Calculated properties

1. scheelite YNbO4, under 4 GPa pressure: DFT-r2SCAN computed lowest direct band-gap energy E_dir 4.518 eV; vs experiment: YNbO4 (C2/c): optical gap = 4.4 eV (at an unstated temperature, from Tauc plots of transmittance, on a single crystal)
2. TaW4Cr4 in I4/mmm, no. 139, under 9 GPa pressure: DFT-HSE06 average DOS within approximately ±0.2 eV of the Fermi level 0.379 states/eV per atom
3. rock-salt YS in Fm-3m, no. 225: DFT-r2SCAN elastic stiffness constant C44 27.26 GPa, ν_VRH 0.288, longitudinal wave velocity of the polycrystalline aggregate 5.911 km s⁻¹, transverse acoustic velocity vT in polycrystalline form 3.224 km s⁻¹, θD from elastic constants 387.7 K; vs experiment: C44 = 30 GPa, Poisson's ratio = 0.284 (NaCl type, polycrystal), longitudinal speed of sound = 5.794 km/s (single crystal, isotropic average of ultrasonic single-crystal elastic constants), transverse speed of sound = 3.181 km/s (single crystal, isotropic average of ultrasonic single-crystal elastic constants), Debye temperature = 358 K (single crystal, calorimetric, low-temperature specific heat)
4. Pb7In3O2 in Cmmm, no. 65: MACE-MPA-0 (machine-learned potential) cell volume per atom 26.5 A^3/atom
5. C14H14Cl2N2OZn in P-1, at 3 GPa: rVV10 (remark: doubtful: the cell isn't fully relaxed) cell volume per atom 9.1 A^3/atom; vs experiment: C14H14Cl2N2OZn (P-1) at ambient pressure: volume = 11.29 Å³/atom (293 K, diffraction)
6. Mg3TaO4 in Cmmm: DFT-r2SCAN unit-cell edge length a 6.226 angstrom, lattice parameter b 8.736 angstrom, unit-cell parameter c 2.885 angstrom, mass per unit volume 6.728 g/cm3, average nearest-neighbor distance 2.095 angstrom
7. In2HfSiO7 in Cm: DFT-HSE06 computed lowest direct band-gap energy E_dir 4.494 eV
8. Ti3Co3Al2 in R32, no. 155, cell parameters taken from Mo3Co3Al2: N12 average DOS within approximately ±0.2 eV of the Fermi level 1.001 states/eV per atom